First-principles data

Within MACE-MPA-0 (machine-learned potential), GdSn (space group Pm3̄m) is found to have an atomic volume of 28 Å^3/atom.

Within DFT-PBEsol, Ga₄Al₄P₅As₃ (space group Pmm2) (under an applied pressure of 2 GPa) is found to have an atomic volume of 21 Å^3/atom.

Within DFT (r2SCAN), Ti₂Rh (space group I4/mmm) is found to have an atomic volume of 15 Å^3/atom.

Ca₅Ir₃S₁₂ (space group P6̄2m) was studied in DFT (r2SCAN), where its atomic volume equals 20 Å^3/atom.

C₅As₄ (space group R3c) (under an applied pressure of 6 GPa) was studied in rev-vdW-DF2, where its atomic volume equals 13 Å^3/atom.

Ga₂Al₂PSb₃ (space group C2) was studied in vdW-DF2, where its atomic volume equals 30 Å^3/atom.

Within DFT-PBEsol, Gd₂O₃ (space group P4̄m2) is found to have an atomic volume of 16 Å^3/atom. Experiment gives Gd2O3 (Ia-3) a volume of 15.70 Å³/atom (diffraction).

Sc₂Al₃SiGe (space group P1̄) (ε_biax = +1.5% in the (001) plane) was studied in PET-OMat-S (machine-learned potential), where its atomic volume equals 18 Å^3/atom.

Fe₅Al₂Si (space group Fmmm) was studied in DFT-PBEsol, where its atomic volume equals 11 Å^3/atom.

Within PET-OMat-S (machine-learned potential), Cr₃NiP₄ (space group P1̄) (remark: not the ground state) is found to have an atomic volume of 12 Å^3/atom.

Ba₅Ga₅Sn (space group P6̄m2) was studied in PET-OMat-S (machine-learned potential), where its atomic volume equals 32 Å^3/atom.

CdB₂O₄ (space group I4/m) (-1.2% uniaxial strain parallel to [001]) was studied in DFT (r2SCAN), where its atomic volume equals 10 Å^3/atom.

Within rev-vdW-DF2, MoSn3Se8 (space group P-3m1) is found to have an atomic volume of 25 Å^3/atom.

Within DFT-PBEsol, MoNi₅ (space group P6̄2m) (under an applied pressure of 15 GPa) is found to have an atomic volume of 10 Å^3/atom.

GaAl₄N₂As₃ (space group I4̄m2) was studied in hybrid DFT (HSE06), where its atomic volume equals 17 Å^3/atom.

TiNb₃Co₇Cu (space group R3m) (-4.5% uniaxial strain parallel to [112̄0]) was studied in MACE-MPA-0 (machine-learned potential), where its atomic volume equals 13 Å^3/atom.